Calculated properties

Q: What does evGW0@r2SCAN give for orthorhombic InAlGa₄N₆ (Cmmm, #65) (under uniaxial strain of +1.6% in the [001] direction)?
A: The calculated smallest direct gap is 2.610 eV.

Task: estimate the DD-PBE0 result for trigonal Nb₆Ti₇Li₂O₃₀ (P3, #143) (under uniaxial strain of -1.5% in the [11̄00] direction).
Answer: calculated smallest direct gap 4.106 eV

Task: estimate the r2SCAN+D3(BJ) result for CTe2 (P42/mnm).
Answer: calculated smallest direct gap 1.672 eV

Q: What does WC give for Zn2La3YO8 (Amm2)?
A: The calculated smallest direct gap is 0.665 eV.

Task: estimate the DFT-PBEsol result for monoclinic Pb₃CaGe₂O₈ (C2, #5) (+1% strain along the [010] axis, no transverse cell relaxation).
Answer: calculated smallest direct gap 2.892 eV

Q: What does DFT-HSE06 give for Sr3WO6 (C2/m)?
A: The calculated smallest direct gap is 4.634 eV and the hole mass (harmonic mean over directions) is 2.438 m_e.

Q: What does DFT-r2SCAN give for CsLiZrF6 (P312) (-1.5% biaxial strain in the (0001) plane)?
A: The calculated smallest direct gap is 7.648 eV.

Task: estimate the DFT-HSE06 result for trigonal ZnHg₃Mg₂S₆ (P3m1, #156) (under 0.5 GPa pressure).
Answer: calculated smallest direct gap 1.501 eV and hole mass (harmonic mean over directions) 0.441 m_e

Task: estimate the HISS result for trigonal GaInMn₂La₆S₁₄ (P3, #143) (non-spin-polarized).
Answer: calculated smallest direct gap 2.031 eV and energy relative to the ferromagnetic start 3407 meV per Mn atom

Q: What does DFT-r2SCAN give for HfTiMo2O10 (P-1) (on the lattice of HfZrMo2O10)?
A: The calculated smallest direct gap is 2.520 eV.

Q: What does DFT (LDA) give for rhombohedral C₃H₁₂InN (R3m, #160)?
A: The calculated smallest direct gap is 4.429 eV.

Task: estimate the r2SCANh result for monoclinic GaAl₃In₆P₁₀ (Pm, #6) ((100)-plane biaxial strain: -4.5%, cell clamped out of plane).
Answer: calculated smallest direct gap 1.918 eV

Q: What does AM05 give for hexagonal LiYO₂ (P6₃/mmc, #194)?
A: The calculated smallest direct gap is 3.435 eV.

Task: estimate the TM result for triclinic C₄H₆N₂Te₄ (P1̄, #2) (under 1 GPa pressure).
Answer: calculated smallest direct gap 0.932 eV

Task: estimate the DFT-PBEsol result for Ca4Ga6O12S (I-43m).
Answer: calculated smallest direct gap 2.878 eV

Q: What does DFT-HSE06 give for LiAlO2 (I-42d)?
A: The calculated smallest direct gap is 7.168 eV.

Q: What does SCAN give for tetragonal ZnHg₂Sn₂Se₅ (I4̄m2, #119)?
A: The calculated smallest direct gap is 0.506 eV.

Q: What does r2SCAN50 give for trigonal CaBa₂S₃ (P3̄m1, #164) (lattice parameters set to Ba₂SrS₃ values)?
A: The calculated smallest direct gap is 6.000 eV.

Task: estimate the DD-r2SCANH result for cubic Rb₂SiH₆ (Fm3̄m, #225) (lattice parameters set to Cs₂SiH₆ values).
Answer: calculated smallest direct gap 4.821 eV

Task: estimate the r2SCAN+D3(BJ) result for cubic Kr (Im3̄m, #229).
Answer: calculated smallest direct gap 8.039 eV
Experiment gives Kr (Fm-3m) a band gap of 11.6 eV (exciton series limit in absorption and reflection).

Task: estimate the rVV10 result for rhombohedral B₃N₂As (R32, #155) ((0001)-plane biaxial strain: -2.25%, cell clamped out of plane).
Answer: calculated smallest direct gap 1.535 eV

Q: What does MS-PBEl give for tetragonal Ga₂Te₅ (I4/m, #87)?
A: The calculated smallest direct gap is 1.200 eV.
In experiments on Ga2Te5 (I4/m), the smallest direct gap is 1.36 eV (film, optical absorption corrected for scattering).

Task: estimate the TM result for triclinic Sn₂S₃Se (P1̄, #2) ((001)-plane biaxial strain: -1.2%).
Answer: calculated smallest direct gap 0.977 eV

Q: What does SCAN give for trigonal Cd₂Ag₂ScLaAs₄ (P3m1, #156) (lattice parameters set to LaScAg₂Cd₂P₄ values)?
A: The calculated smallest direct gap is 0.667 eV.